## hexagonal Sc3In (P63/mmc)
optB88-vdW results
V/N: 22.8 A^3/atom
experimental value: volume = 23.13 Å³/atom (diffraction)

## pseudo-hollandite TlCr5Se8
r²SCAN+D4 results
V/N: 21.7 A^3/atom
experimental value: volume = 20.76 Å³/atom (diffraction)

## WCl4 (C2/m)
AM05 results
V/N: 49.7 A^3/atom

## HfAu2 (I4/mmm)
rVV10 results
V/N: 19.2 A^3/atom

## LiBa4Ga5Se12 (P-42_1c)
rVV10 results
V/N: 28.7 A^3/atom
experimental value: volume = 27.35 Å³/atom (93 K, diffraction)

## Li2In2GeS6 (Cc)
vdW-DF3-opt2 results
V/N: 22.4 A^3/atom
experimental value: volume = 22.29 Å³/atom (296 K, diffraction)

## PbF2 (Fm-3m)
DFT-PBE results
V/N: 18.0 A^3/atom
experimental value: volume = 18.02 Å³/atom (diffraction)

## C15 GdFe2
PBE+D3 results
V/N: 15.3 A^3/atom

## iseite (Mn2Mo3O8)
revPBE results
V/N: 11.8 A^3/atom
experimental value: volume = 11.50 Å³/atom (diffraction)

## hexagonal close-packed Zn
revTPSS results
V/N: 13.8 A^3/atom
experimental value: volume = 15.21 Å³/atom (diffraction)

## CaTiSiO5 (C2/c)
hybrid DFT (HSE06) results
V/N: 11.5 A^3/atom
experimental value: volume = 12.44 Å³/atom (diffraction)

## Cu3Au-type ScPt3
hybrid DFT (HSE06) results
V/N: 15.6 A^3/atom
experimental value: volume = 15.45 Å³/atom (diffraction)